PBEsol predicts that Ca1 Cu2 Sr3 (P4/mmm, tetragonal) has a bulk modulus of 24 GPa.
PBEsol on HSE06 bands + spin-orbit coupling predicts that chalcopyrite MgSiN2 (I-42d, tetragonal) (biaxially strained by +2% in the (001) plane) has an electron mobility at 300 K (mean over directions) of 227.1 cm²/(V s), an electron mobility at 300 K (in the strained plane, on average) of 232.2 cm²/(V s) and an electron mobility at 300 K (normal to the strained plane) of 217.0 cm²/(V s).
r²SCAN+rVV10 gives Pb1 Sn3 Te4 (Pm-3m, cubic) (remark: doubtful: it includes the strain energy of another functional's geometry) a formation energy of -0.3 eV/atom.
AM05 gives Al4 C2 Fe1 Mn3 Y2 (Fmmm, orthorhombic) (remark: doubtful: it includes the strain energy of another functional's geometry) an energy of mixing from YMn2Al2C and YFe2Al2C in the P4/mmm structure of 2.506 meV/atom.
LDA predicts that NaSrRhF6 (P312) has a volume of 14 Å³/atom.
r2SCAN predicts that Al2 Li2 Se3 Te1 (C2, monoclinic) has a density of 3.616 g/cm³, a mean distance to the nearest neighbour of 2.466 Å, a lattice constant a of 12.42 Å, a lattice constant b of 5.949 Å, a lattice constant c of 6.067 Å and a β of the conventional cell of 117.7 °.
r2SCAN gives Al1 Ni1 Sb1 (F-43m, cubic) a density of states within about 0.2 eV of the Fermi level of 0.256 states/eV per atom and a mean Fermi velocity of 6.845 10⁵ m/s.
mTASK predicts that Co1 In2 Sn1 (P6_3/mmc, hexagonal) has a computed band gap of 0.0 eV.
HLE16 predicts that CdZn2Se3 (Imm2) has a mean electronic relative permittivity of 5.145 and a long-wavelength refractive index (mean over directions) of 2.268.
PBEsol predicts that B2 Ba2 Ca1 S2 Se4 (P-1, triclinic) has a volume of 25 Å³/atom.
r2SCAN predicts that Cu2 La1 Mg1 (Fm-3m, cubic) (biaxially strained by +3.6% in the (111) plane) has a lattice constant a of 6.967 Å, a density of 5.720 g/cm³, a mean distance to the nearest neighbour of 2.783 Å, a shortest distance from Mg to its first shell of neighbours of 2.706 Å, a longest distance from Mg to its first shell of neighbours of 3.120 Å and a strain normal to the (111) plane of -3.368 %.
PBEsol predicts that Mg2 S3 Sn1 (P-3m1, trigonal) has a volume of 20 Å³/atom.
PBEsol gives delafossite AgAlO2 (R-3m) (+2.4% biaxial strain in the (10-10) plane, other dimensions held) a lowest optical phonon at the zone centre (negative if imaginary) of 103.1 cm⁻¹, a mean electronic relative permittivity of 6.073 and a long-wavelength refractive index (mean over directions) of 2.464.
AM05 gives Y2InO (R-3m) a density of states within about 0.2 eV of the Fermi level of 0.367 states/eV per atom and a mean Fermi velocity of 4.875 10⁵ m/s.
PBEsol predicts that As1 Ca3 Na3 Sb2 (P-62m, hexagonal) has a hole mass (harmonic mean over directions) of 0.257 m_e, a shear modulus (Hill average) of 25.77 GPa, a Young's modulus (Hill average) of 62.49 GPa, an elastic constant C11 of 66.86 GPa and an elastic constant C12 of 18.97 GPa.
HSE06 gives L12 Pd3Au a computed band gap of 0.0 eV.
PBEsol predicts that Ba1 Ca1 Ge2 O6 (Fm-3m, cubic) (lattice parameters set to BaSrGe2O6 values) (remark: without LO-TO splitting) has a highest zone-center phonon frequency of 731 cm-1.
As measured, Te (P3221) has a band gap of 0.33 eV. MN12-SX predicts that Te (Fmmm, orthorhombic) has a computed band gap of 0.0 eV.
PBEsol predicts that Li2 Nb5 O16 Ta1 (P1, triclinic) has a formation energy of -2.7 eV/atom.
Experimentally, InAs (wurtzite, P63mc) has a band gap of 0.48 eV (nanostructure, 10 K, polarized photocurrent spectroscopy). vdW-DF2 predicts that wurtzite InAs (under uniaxial strain of -1.6% in the [0001] direction) has a computed band gap of 0.0 eV.
HSE06 gives Al1 N4 Sc2 Y1 (P4mm, tetragonal) (remark: doubtful: two programs disagree under PBEsol; without LO-TO splitting) a highest zone-center phonon frequency of 795 cm-1.
LDA predicts that C1 Mo1 N2 Ti2 (I4/mmm, tetragonal) has a density of states within about 0.2 eV of the Fermi level of 0.428 states/eV per atom.
WC gives Hf1 Mo3 Nb2 (Amm2, orthorhombic) a computed band gap of 0.0 eV.
PBEsol predicts that C2 Ta1 Zr2 (C2/c, monoclinic) (lattice parameters set to Ti2TaC2 values) has an electron-phonon coupling constant λ of 0.375 and an electrons' mean free path at 300 K of 7.192 nm.